Computed values

Within DFT-PBEsol, trigonal Al2TeO6 (P-31m, trigonal) (ε_biax = +1.5% in the (11-20) plane) is found to have a volume of 9.5 Å³ per atom.
tetragonal FeCo8 (I4/mmm, tetragonal) (under uniaxial strain of -2% in the [100] direction) was studied in PET-OMat-S (machine-learned potential), where its volume equals 10.9 Å³ per atom.
Within SevenNet-l3i5 (machine-learned potential), Cs3KO8 (C2) is found to have a volume of 23.4 Å³ per atom.
tetragonal LaFe4Al8 (I4/mmm, tetragonal) (under 5 GPa pressure) was studied in hybrid DFT (HSE06) (remark: doubtful), where its volume equals 15.3 Å³ per atom.
Within SevenNet-0 (machine-learned potential), orthorhombic Ti3Rh2NiGa2Al (Amm2, orthorhombic) is found to have a volume of 14.7 Å³ per atom.
Within DFT (r2SCAN), Cm3CdO4 (R-3m) is found to have a volume of 15.3 Å³ per atom.
Mg2Ge2P3As (Pm) was studied in DFT-PBEsol, where its volume equals 22.8 Å³ per atom.
Within DFT-PBEsol, trigonal Cs2NaAlI6 (P-3m1, trigonal) is found to have a volume of 42.2 Å³ per atom.
As measured, unstrained C26H12Br4FeO2S12 (C2/c) has a volume of 15.47 Å³/atom (296 K, diffraction). Within rVV10, C26H12Br4FeO2S12 (C2/c) (+2% biaxial strain in the (001) plane) is found to have a volume of 15.1 Å³ per atom.
ZnAsP (I212121) was studied in DFT-PBEsol, where its volume equals 19.4 Å³ per atom.
Experimentally, TaC (Fm-3m) has a volume of 11.04 Å³/atom (diffraction). cubic TaC was studied in DFT (r2SCAN), where its volume equals 11.1 Å³ per atom.
In experiments on unstrained UAl3 (Pm-3m), the volume is 19.23 Å³/atom (diffraction). Within SevenNet-0 (machine-learned potential), cubic UAl3 (Pm-3m, cubic) (under uniaxial strain of +1.5% in the [001] direction) (remark: not the ground state) is found to have a volume of 19.4 Å³ per atom.
monoclinic CuInSeS (C2, monoclinic) (P1-ordered, unlike-pair fraction 50%) was studied in DFT-PBEsol, where its volume equals 22.4 Å³ per atom.
Measurements on unstrained Pt3Ag (Pm-3m) find a volume of 14.83 Å³/atom (diffraction). L1₂-ordered Pt3Ag (under uniaxial strain of +2.25% in the [111] direction) was studied in EAM (force field), where its volume equals 15.2 Å³ per atom.
Within DFT-PBEsol, tetragonal Nb2VPt (P42/mmc, tetragonal) (alternating spin-up and spin-down (001) planes) is found to have a volume of 15.9 Å³ per atom.
Within SevenNet-l3i5 (machine-learned potential), rhombohedral PbOsF6 (R-3, rhombohedral) is found to have a volume of 13.8 Å³ per atom.
Mn2B3 (Cmcm) (spins ferromagnetic) was studied in DFT-PBEsol, where its volume equals 7.6 Å³ per atom.
Within DFT (r2SCAN), orthorhombic Ti3Nb3Ge4 (Amm2, orthorhombic) (ε_biax = +2% in the (001) plane) is found to have a volume of 16.7 Å³ per atom.
Co3NiIn12 (Amm2) was studied in DFT-PBEsol, where its volume equals 20.2 Å³ per atom.
trigonal TiCuB (P-3m1, trigonal) was studied in DFT-PBEsol, where its volume equals 11.4 Å³ per atom.
Within r2SCAN+D4, tetragonal RbMg4Sb3 (P4/mmm, tetragonal) (under uniaxial strain of -1% in the [001] direction) is found to have a volume of 30.6 Å³ per atom.
Within MS0, tetragonal SrMg2Ir4Si4 (I-42m, tetragonal) (under 5 GPa pressure) is found to have a volume of 17.2 Å³ per atom.
Within DFT-PBEsol, rhombohedral LuBiO2 (R-3m, rhombohedral) (under uniaxial strain of +1.5% in the [0001] direction) is found to have a volume of 17.5 Å³ per atom.
Within DFT (r2SCAN), Cu2HgGeSe3Te (Cm) (+3.6% uniaxial strain along [010]) is found to have a volume of 24.8 Å³ per atom.